We ran r2SCAN on dicobalt boride (I4/mcm) and found that its maximum on-site magnetic moment is 1.43 Bohr magnetons, its unsigned degree of spin polarisation at EF is 47 % and its E(lowest non-FM order) − E(FM) is 122.3 meV per magnetic atom. Experiment gives it an ordered moment of 0.8 μB (tetragonal CuAl2-type, for Co).
When CoCr₂O₇ (Cmcm) is calculated with r2SCAN+U (remark: the magnetic order is undecided), the maximum on-site magnetic moment is 2.58 Bohr magnetons, the magnetisation μ0M is 0.00 T and the E(lowest non-FM order) − E(FM) is 0.0 meV per magnetic atom.
We ran r2SCAN on Ti2Be3Si (P63/mmc) and found that its maximum on-site magnetic moment is 0.67 Bohr magnetons, its magnetisation μ0M is 0.30 T, its unsigned degree of spin polarisation at EF is 41 % and its E(lowest non-FM order) − E(FM) is 11 meV per magnetic atom.
We ran r2SCAN+rVV10 on Rb₂LiVBr₆ (C2/m) (remark: the magnetic order is undecided) and found that its maximum on-site magnetic moment is 1.81 Bohr magnetons and its magnetisation μ0M is 0.00 T.
When Eu2NbMoN4 (P2/m) is calculated with PBE, the maximum on-site magnetic moment is 6.32 Bohr magnetons, the magnetisation μ0M is 1.44 T and the unsigned degree of spin polarisation at EF is 50 %.
We ran r2SCAN on MnPd₃ (Fm3̄m) and found that its maximum on-site magnetic moment is 4.24 Bohr magnetons, its magnetisation μ0M is 0.00 T, its unsigned degree of spin polarisation at EF is 0.0 % and its E(lowest non-FM order) − E(FM) is -46 meV per magnetic atom. When MnPd3 (long-period Cu3Au-type superlattice, I4/mmm) is measured, the ordered moment is 4.1 μB (powder, for Mn, neutron diffraction).
We ran PBE on Ta₄Fe₇Si₆ (Im3̄m) and found that its maximum on-site magnetic moment is 0.43 Bohr magnetons, its magnetisation μ0M is 0.11 T and its unsigned degree of spin polarisation at EF is 90 %.
We ran r2SCAN+U on FeMoO₃ (Pnma) and found that its maximum on-site magnetic moment is 3.37 Bohr magnetons, its magnetisation μ0M is 0.43 T and its E(lowest non-FM order) − E(FM) is -54 meV per magnetic atom.
We ran r2SCAN+U on ferric oxychloride (Pca2₁) and found that its maximum on-site magnetic moment is 3.74 Bohr magnetons, its magnetisation μ0M is 0.00 T and its E(lowest non-FM order) − E(FM) is -192 meV per magnetic atom.
We ran r2SCAN+U on CrRuF₆ (R3̄) and found that its maximum on-site magnetic moment is 2.43 Bohr magnetons, its magnetisation μ0M is 0.24 T and its E(lowest non-FM order) − E(FM) is -30.2 meV per magnetic atom.
When lead manganite (Pm3̄m) is calculated with r2SCAN+rVV10, the maximum on-site magnetic moment is 2.36 Bohr magnetons, the magnetisation μ0M is 0.00 T and the E(lowest non-FM order) − E(FM) is -53 meV per magnetic atom.
We ran HSE06 on pyrochlore Lu2V2O7 (Fd-3m) and found that its maximum on-site magnetic moment is 0.82 Bohr magnetons, its magnetisation μ0M is 0.19 T and its E(lowest non-FM order) − E(FM) is 5 meV per magnetic atom. In the lab, Lu2V2O7 (Fd-3m) shows an ordered moment of 0.95 μB (powder, for V, 5 K, SQUID saturation moment per V) and a net moment of 0.176 μB/atom (at 5 K, by magnetisation measurements, on a polycrystal).
When gamma-Mo₄O₁₁ (Pnma) is calculated with r2SCAN+U, the maximum on-site magnetic moment is 0.54 Bohr magnetons and the unsigned degree of spin polarisation at EF is 0.0 %.
When VP₂O₇ (Ama2) is calculated with PBE, the maximum on-site magnetic moment is 0.83 Bohr magnetons, the magnetisation μ0M is 0.11 T and the E(lowest non-FM order) − E(FM) is 0.0 meV per magnetic atom.
When goethite (iron(III) oxide-hydroxide) is calculated with r2SCAN+rVV10, the maximum on-site magnetic moment is 3.75 Bohr magnetons, the magnetisation μ0M is 0.00 T and the E(lowest non-FM order) − E(FM) is -261 meV per magnetic atom. In the lab, it shows an ordered moment of 3.64 μB (for Fe, at 65 K, by neutron diffraction, on a powder) and a saturation magnetisation of 0.0025 T (goethite, weak parasitic ferromagnetism, approximate).
When NiMo₂O₇ (R3̄) is calculated with r2SCAN (remark: the magnetic order is undecided), the maximum on-site magnetic moment is 1.64 Bohr magnetons, the magnetisation μ0M is 0.13 T and the E(lowest non-FM order) − E(FM) is 0.0 meV per magnetic atom.
We ran PBE on Mn2O3 (R-3) and found that its maximum on-site magnetic moment is 3.67 Bohr magnetons, its magnetisation μ0M is 0.00 T and its E(lowest non-FM order) − E(FM) is -154 meV per magnetic atom. When Mn2O3 (Pbca) is measured, the ordered moment is 3.1 μB (for Mn, 2 K, neutron powder diffraction).
When Rb₂KFeF₅ (Pmm2) is calculated with r2SCAN+U, the maximum on-site magnetic moment is 3.46 Bohr magnetons, the magnetisation μ0M is 0.00 T and the E(lowest non-FM order) − E(FM) is -27 meV per magnetic atom.
When spinel tricobalt tetraoxide is calculated with r2SCAN+rVV10, the maximum on-site magnetic moment is 2.33 Bohr magnetons, the magnetisation μ0M is 0.00 T and the E(lowest non-FM order) − E(FM) is -22 meV per magnetic atom. Measurements on it find an ordered moment of 3.02 μB (normal spinel, for Co).
When Ni₃O₄ (Pbam) is calculated with r2SCAN+U, the maximum on-site magnetic moment is 1.62 Bohr magnetons, the magnetisation μ0M is 0.00 T and the E(lowest non-FM order) − E(FM) is -24 meV per magnetic atom.
We ran r2SCAN+U on Li₃MnCl₆ (C2) and found that its maximum on-site magnetic moment is 3.80 Bohr magnetons, its magnetisation μ0M is 0.23 T and its E(lowest non-FM order) − E(FM) is 0.0 meV per magnetic atom.
When Zr₆H₇ (R3m) is calculated with r2SCAN, the maximum on-site magnetic moment is 0.09 Bohr magnetons and the magnetisation μ0M is 0.07 T.
When Co₂InSe₃ (I4̄m2) is calculated with r2SCAN, the maximum on-site magnetic moment is 2.06 Bohr magnetons, the magnetisation μ0M is 0.00 T, the unsigned degree of spin polarisation at EF is 0.0 % and the E(lowest non-FM order) − E(FM) is -63 meV per magnetic atom.
When Ac2NiPdO6 (P21/c) is calculated with r2SCAN+rVV10, the maximum on-site magnetic moment is 1.43 Bohr magnetons, the magnetisation μ0M is 0.00 T and the E(lowest non-FM order) − E(FM) is -68 meV per magnetic atom.